Calculated properties

Compound & Space group & System & Functional & Remark & Result & measured \\
\hline
tetragonal K$_4$SrSe$_2$F$_2$ & P4/mmm, no. 123 & - & revPBE+D3(BJ) & - & calculated largest spacing between adjacent energy levels near the Fermi level 1.391 eV; calculated energy gap between occupied and unoccupied states 1.391 eV & - \\
hexagonal LiBaP & P$\bar{6}$2m, no. 189 & - & HSE06 & - & calculated largest spacing between adjacent energy levels near the Fermi level 1.393 eV; calculated energy gap between occupied and unoccupied states 1.393 eV & - \\
rhombohedral Na$_2$Li$_2$TeSe & R3m, no. 160 & - & PBE0 & - & calculated largest spacing between adjacent energy levels near the Fermi level 3.653 eV; calculated energy gap between occupied and unoccupied states 3.653 eV & - \\
cubic KVH$_3$ & Pm$\bar{3}$m, no. 221 & - & PBEsol & - & calculated largest spacing between adjacent energy levels near the Fermi level 1.418 eV; calculated energy gap between occupied and unoccupied states 1.418 eV & - \\
CsI3 & Pnma & Te substituting for I (4-fold site), 8.33% Te & LDA & - & calculated largest spacing between adjacent energy levels near the Fermi level 1.131 eV; calculated energy gap between occupied and unoccupied states 0.071 eV & undoped CsI3 (Pnma): band gap 1.79 eV (single crystal) \\
4H-silicon carbide & P6$_3$mc, no. 186 & neutral carbon on the silicon site ($\mathrm{C_{Si}}$) (site 2 of 2), cell size N$_{atoms}$ = 32 & GFN1-xTB (tight binding) & - & calculated largest spacing between adjacent energy levels near the Fermi level 2.108 eV; calculated energy gap between occupied and unoccupied states 2.108 eV & undoped SiC (4H polytype, P63mc): band gap 3.26 eV \\
α-Si3N4 & P31c & neutral N vacancy (site 4 of 4), 28-atom cell & HSE06 & - & calculated largest spacing between adjacent energy levels near the Fermi level 3.460 eV; calculated energy gap between occupied and unoccupied states 0.000 eV; total spin magnetic moment of the cell 1 μB; highest spin magnetic moment among all atomic sites 0.116 μB & undoped Si3N4 (P31c): optical gap 5.6 eV (powder, diffuse reflectance edge) \\
α-germanium monotelluride & - & antimony on the germanium site ($\mathrm{Sb_{Ge}}$), 1-in-16 replacement & LDA & - & calculated largest spacing between adjacent energy levels near the Fermi level 0.255 eV; calculated energy gap between occupied and unoccupied states 0.000 eV & undoped GeTe (R3m): optical gap 0.5 eV \\
CdCuF4 & I4/mcm & Cr substituting for Cu, 1 in 4 & PBE & doubtful: the moment doesn't fit the electron count, so bands are partly filled on this k-mesh & calculated largest spacing between adjacent energy levels near the Fermi level 0.686 eV; calculated energy gap between occupied and unoccupied states 0.000 eV & - \\
trigonal HfSSe & P3m1, no. 156 & phosphorus on the sulfur site ($\mathrm{P_{S}}$), 1-in-9 doping, with +1.5% equibiaxial strain parallel to (0001) & PBE+D3(BJ) & - & calculated largest spacing between adjacent energy levels near the Fermi level 0.497 eV; calculated energy gap between occupied and unoccupied states 0.000 eV & - \\
tetragonal PbF$_4$ (lead tetrafluoride) & I4/mmm, no. 139 & neutral vacancy on the fluorine sublattice ($\mathrm{V_{F}}$) (1-fold site), cell size N$_{atoms}$ = 25 & LDA & - & calculated largest spacing between adjacent energy levels near the Fermi level 0.985 eV; calculated energy gap between occupied and unoccupied states 0.000 eV & - \\
monoclinic BaSnS$_2$ & P2$_1$/c, no. 14 & strontium on the barium site ($\mathrm{Sr_{Ba}}$), 1-in-8 replacement & HSE06@PBE & - & calculated largest spacing between adjacent energy levels near the Fermi level 2.140 eV; calculated energy gap between occupied and unoccupied states 2.140 eV & undoped BaSnS2 (monoclinic, P21/c): band gap 2.4 eV \\
monoclinic CdAl$_4$O$_7$ & C2/c, no. 15 & mercury on the aluminum site ($\mathrm{Hg_{Al}}$) (site 2 of 2), 12.5% Hg doping & HSE06@PBE & - & calculated largest spacing between adjacent energy levels near the Fermi level 2.881 eV; calculated energy gap between occupied and unoccupied states 1.188 eV; total spin magnetic moment of the cell 1 μB; highest spin magnetic moment among all atomic sites 0.178 μB & - \\
AlGaO3 & P-1 & Pb substituting for Al, 1 in 6 & r²SCAN & - & calculated largest spacing between adjacent energy levels near the Fermi level 1.735 eV; calculated energy gap between occupied and unoccupied states 0.049 eV & AlGaO3 (alloy, R-3c): band gap 6.45 eV (film, XPS energy-loss onset) \\
LiAsF6 & R-3 & neutral F interstitial, 32-atom cell & LAK & doubtful & calculated largest spacing between adjacent energy levels near the Fermi level 3.039 eV & - \\
cubic Cs$_2$YAgF$_6$ & Fm$\bar{3}$m, no. 225 & cadmium on the silver site ($\mathrm{Cd_{Ag}}$), 1-in-4 replacement & r²SCAN+rVV10 & - & calculated largest spacing between adjacent energy levels near the Fermi level 2.631 eV; calculated energy gap between occupied and unoccupied states 0.237 eV & - \\